orthorhombic Al₄Fe₃MnY₂C₂ [Fmmm, orthorhombic]
functional: PBEsol
mean atomic volume: 13.4 Å3/atom

CdHg3Te4 [P-4m2]
functional: N12
lowest optical phonon frequency at Γ (imaginary shown as negative): 22.56 cm^-1

rhombohedral Zr₃Si₃N₈ [R3̄m, rhombohedral]
functional: MACE-MPA-0 (machine-learned potential)
mean atomic volume: 11.2 Å3/atom

cubic Rb₂SCl₆ [Fm3̄m, cubic], -0.5% uniaxial deformation along [111]
functional: r²SCAN
strain energy E_s: 0.058 meV per atom
uniaxial stress (tension positive): -0.135 GPa

cubic beryllium zinc sulfide BeZn₃S₄ [P4̄3m, cubic]
functional: PBEsol
remark: without LO-TO splitting
highest optical phonon frequency at Γ: 506 cm^-1

B20 NiSi, -2% (001) biaxial strain
functional: MACE-MPA-0 (machine-learned potential)
remark: without LO-TO splitting
highest optical phonon frequency at Γ: 382 cm^-1
experiment: NiSi (Pnma): highest zone-centre phonon = 398 cm⁻¹ (film, Raman scattering at room temperature)

Ag3Sb11 [Cm]
functional: TM
remark: doubtful
electron effective mass m*: 0.27 m₀

hexagonal MgBaPH [P6₃mc, hexagonal], -1% (0001) biaxial strain
functional: r²SCAN
mean atomic volume: 22.8 Å3/atom

GaPbIO6 [P312], +1% biaxial strain in the (0001) plane, other dimensions held
functional: GW (G0W0@HSE06)
calculated energy gap: 4.35 eV

hexagonal rubidium silver selenide RbAgSe [P6₃/mmc, hexagonal]
functional: PET-OMat-S+D3(BJ) (machine-learned potential)
shear modulus (VRH average): 17.74 GPa
E_VRH: 44.65 GPa
C11: 76.73 GPa
C12: 35.62 GPa
C13: 12.36 GPa
C33: 34.78 GPa

tetragonal cesium silver bromide Cs₃AgBr₂ [I4/mmm, tetragonal]
functional: MACE-MPA-0 (machine-learned potential)
remark: without LO-TO splitting
highest optical phonon frequency at Γ: 66 cm^-1

cubic cesium strontium iron oxide Cs₂SrFeO₆ [Fm3̄m, cubic]
functional: PBEsol
remark: not the ground state; doubtful
formation energy per atom: -1.32 eV atom⁻¹